chalcopyrite silver aluminium sulfide ((100) plane strained biaxially by -1%) was studied in PBEsol+D3, where its volume equals 20.4 Å³/atom. As measured, unstrained AgAlS2 (I-42d) has a volume of 20.80 Å³/atom (diffraction).

Within MACE-MPA-0 (machine-learned potential), Ge6Se5Te (C2/m) (-0.5% uniaxial strain along [010]) is found to have a volume of 23.8 Å³/atom.

Within r2SCAN meta-GGA, Zr2AuAl3 (R-3m, #166) is found to have a volume of 17.6 Å³/atom.

Within r2SCAN meta-GGA, YPt2Sb (P63/mmc, #194) is found to have a volume of 20.3 Å³/atom.

B20 cobalt monosilicide (P213, #198) ((110) plane strained biaxially by +3%) was studied in GFN1-xTB (tight binding), where its volume equals 11.8 Å³/atom.

Within SOGGA, Ni2Cu2InSb (P-6m2) is found to have a volume of 14.0 Å³/atom.

Within r2SCAN meta-GGA, PbVNO2 (P4/mmm, #123) is found to have a volume of 11.6 Å³/atom.

Within SevenNet-0 (machine-learned potential), CdAl4Sb4Se (R3m, #160) is found to have a volume of 30.0 Å³/atom.

Fe2CoPd3Ni2 (R3m, #160) was studied in MACE-MPA-0 (machine-learned potential), where its volume equals 13.2 Å³/atom.

MgTaPt6 (P4/mmm, #123) was studied in r2SCAN meta-GGA, where its volume equals 15.4 Å³/atom.

Within EAM (force field), Ti2CuAl2 (I4mm, #107) ((001) plane strained biaxially by -1%) (remark: doubtful: it relaxed to a cell whose proportions differ from the given one's by over 8%) is found to have a volume of 16.2 Å³/atom.

Al8PAs3Sb4 (C2) (+0.75% uniaxial strain along [010]) was studied in r2SCAN meta-GGA, where its volume equals 25.7 Å³/atom.